Calculated properties

compound & symmetry & case & functional & remark & result & measured \\
\hline
CeOS & - & sheet & r²SCAN & doubtful: the smearing may have much effect on the result & electron affinity 6.3 eV & - \\
ordered Hf$_{0.5}$Zr$_{0.5}$C & Cm & - & r²SCAN & - & density of states within about 0.4 eV of the Fermi level 0.128 states/eV per atom & - \\
TaW$_3$N$_4$ & Amm2 & (001) biaxial strain, ε = +2% & r²SCAN & - & volume 11 Å³ per atom & - \\
HfNbS$_4$ & - & sheet, strained -2% along both in-plane axes & GGA-PBE & - & density of states within about 0.2 eV of the Fermi level 0.352 states/eV per atom; energy relative to the unstrained cell 10.05 meV/atom; mean in-plane stress, positive in tension -2.218 N/m & - \\
LaCu & Pm$\bar{3}$m & using the LaAg cell parameters & GGA-PBEsol & - & density of states within about 0.2 eV of the Fermi level 1.063 states/eV per atom; mean Fermi velocity 4.335 10⁵ m/s; shear modulus (Hill average) 15.31 GPa; Young's modulus (Hill average) 40.07 GPa; elastic constant C11 56.18 GPa; elastic constant C12 24.24 GPa & - \\
10H-ZnS & P63mc & +2% biaxial strain in the (10-10) plane & GGA-PBE & - & calculated band gap 1.8 eV & unstrained ZnS (sphalerite, F-43m): band gap = 3.6 eV \\
WOSe & P-6m2 & -3% uniaxial strain along [0001] & rev-vdW-DF2 & - & mean transverse strain 0.181 % & - \\
MnGa4 & Im-3m & -3% uniaxial strain along [110] & MS2 & - & net magnetic moment 0.0 μB per atom & - \\
NaAg$_3$Cl$_4$ & P$\bar{4}$3m & - & PET-OMat-S (machine-learned potential) & - & formation energy -0.9 eV per atom & - \\
Ge$_2$SnTiO$_6$ & P4mm & - & PBEsol+U & - & hole mass (harmonic mean over directions) 0.759 m_e & - \\
delafossite CuTaN$_2$ & R$\bar{3}$m & (0001) biaxial strain, ε = -1.2% & r²SCAN & - & energy relative to the unstrained cell 5.135 meV/atom; mean in-plane stress, positive in tension -5.273 GPa & - \\
PbSnS$_3$ & R3m & - & rev-vdW-DF2 & - & formation energy -0.5 eV per atom & - \\
AsTaO4 & Pmn21 & on the lattice of SbTaO4 & GGA-PBEsol & - & calculated smallest direct gap 2.307 eV & - \\
antifluorite Mg$_2$Ge & - & pressurized to 2 GPa & GLLB-SC & - & calculated band gap 0.5 eV & Mg2Ge (cubic, Fm-3m) at ambient pressure: band gap = 0.55 eV \\
GaAl$_5$P$_3$As$_3$ & P3m1 & - & PET-OMat-S (machine-learned potential) & - & formation energy -0.5 eV per atom & - \\
AuSbSn$_2$ & P$\bar{3}$m1 & - & PET-OMat-S (machine-learned potential) & - & lowest optical phonon at the zone centre (negative if imaginary) 42.79 cm⁻¹ & - \\
HfSiO$_4$ & P$\bar{6}$m2 & (10$\bar{1}$0) biaxial strain, ε = +2% & GGA-PBEsol & without LO-TO splitting & highest zone-center phonon frequency 1131 cm⁻¹ & unstrained HfSiO4 (I41/amd): highest zone-centre phonon = 1022 cm⁻¹ (powder, Raman spectroscopy) \\
Sr2TiPbO6 & Amm2 & at 12 GPa & GGA-PBE & - & lattice constant a 7.969 Å; lattice constant b 5.734 Å; lattice constant c 5.725 Å; density 6.682 g/cm³; mean distance to the nearest neighbour 2.064 Å; shortest distance from Sr to its first shell of neighbours 2.620 Å & - \\
ordered Ba$_{0.5}$Sr$_{0.5}$TiO$_3$ & Fm$\bar{3}$m & - & GGA-PBEsol & - & Poisson's ratio (Hill average) 0.236; longitudinal speed of sound in a polycrystal 7.755 km/s; transverse speed of sound in a polycrystal 4.559 km/s; elastic Debye temperature 652.5 K & - \\
TaWC$_2$ & R$\bar{3}$m & - & GGA-PBE & - & volume 11 Å³ per atom & - \\
RuNiGe$_2$ & P4/mmm & - & SevenNet-l3i5 (machine-learned potential) & - & lowest optical phonon at the zone centre (negative if imaginary) 93.30 cm⁻¹ & - \\
CoCuAl2 & P4/mmm & - & GGA-PBE & - & bulk modulus 150 GPa & - \\
Zn$_3$Al$_2$Ge$_3$N$_8$ & Cmm2 & pressurized to 2.5 GPa & GGA-PBEsol & - & calculated band gap 0.0 eV & - \\
Ru & Fm$\bar{3}$m & - & EAM (force field) & - & volume 14 Å³ per atom & Ru (P63/mmc): volume = 13.55 Å³/atom (diffraction) \\
Sn$_2$FeNbO$_6$ & Amm2 & - & PET-OMat-S (machine-learned potential) & - & volume 14 Å³ per atom & - \\
RhCuAl4 & I422 & +1.2% uniaxial strain along [001] & GGA-PBEsol & - & uniaxial stress, positive in tension 1.754 GPa & - \\
YScAlN$_3$ & P3m1 & +2.4% uniaxial deformation along [1$\bar{1}$00] & LDA & - & energy relative to the unstrained cell 5.466 meV/atom; uniaxial stress, positive in tension 6.544 GPa & - \\
ordered Mg$_{0.25}$Zn$_{0.75}$Se & R3m & - & SevenNet-0 (machine-learned potential) & - & bulk modulus 54 GPa & - \\
EuSnN2 & P3m1 & -0.8% biaxial strain in the (0001) plane & GGA-PBEsol & - & calculated band gap 0.0 eV & - \\
Pb5Sb & R32 & - & GGA-PBEsol & - & lattice constant a 5.961 Å; lattice constant c 17.05 Å; density 10.99 g/cm³; mean distance to the nearest neighbour 3.432 Å & - \\
La$_2$TiN$_2$S$_2$ & P$\bar{6}$m2 & - & GGA-PBE & - & volume 19 Å³ per atom & - \\
B20 NiSi & - & +1% uniaxial deformation along [001] & GGA-PBE & - & density 6.239 g/cm³; mean distance to the nearest neighbour 2.366 Å; shortest distance from Si to its first shell of neighbours 2.366 Å; longest distance from Si to its first shell of neighbours 2.463 Å; mean transverse strain -0.410 % & unstrained NiSi (Pnma): density = 5.927 g/cm³ (X-ray) \\